Within EV93, a (100)-oriented surface of AlCaZn in Imm2, orthorhombic (9.0-Å-thick slab) (remark: doubtful) is found to have a density of states within about 0.2 eV of the Fermi level of 0.648 states/eV per atom.
Within HSE12s, Ta2Fe7NiRh2 in Cmm2 (close pair) (remark: doubtful: it includes the strain energy of another functional's geometry) is found to have an interaction energy of the pair (negative for attraction) of -0.017 eV.
A (101)-oriented surface of Al5Ni2RuTi2 in P4/mmm, tetragonal (5.7-Å-thick slab) was studied in HISS, where its calculated band gap equals 0.00 eV.
Br6CaCsSb in P312, trigonal was studied in MACE-MPA-0 (machine-learned potential), where its volume equals 45.1 Å³ per atom.
Ga2V3 in P4/mbm, tetragonal was studied in PET-OMat-S (machine-learned potential), where its bulk modulus equals 153 GPa.
A Pd dopant on an Ir site (PdIr) in Ir2RuSi2 in P-3m1, trigonal (1 in every 12 substituted) was studied in DFT-r2SCAN, where its density of states within about 0.4 eV of the Fermi level equals 0.484 states/eV per atom.
Within DFT-PBEsol, Ba3BiAsS8 in P3m1 (remark: doubtful: the cell and its end members may not have kept one structure) is found to have an energy of mixing from Ba3As2S8 and Ba3Bi2S8 in the P-3m1 structure of 10.15 meV/atom.
A Sn dopant on an Al site (SnAl) in zinc aluminum selenide in I-42m, tetragonal (1 in every 10 substituted) was studied in DFT-HSE06, where its calculated widest gap near the Fermi level equals 1.370 eV, its calculated gap between filled and empty levels equals 0.632 eV, its net spin moment of the cell equals 1 μB and its largest spin moment on one atom equals 0.181 μB. Experimentally, ZnAl2Se4 (I-4) has a band gap of 3.52 eV (at 13 K, by optical spectroscopy, on a single crystal).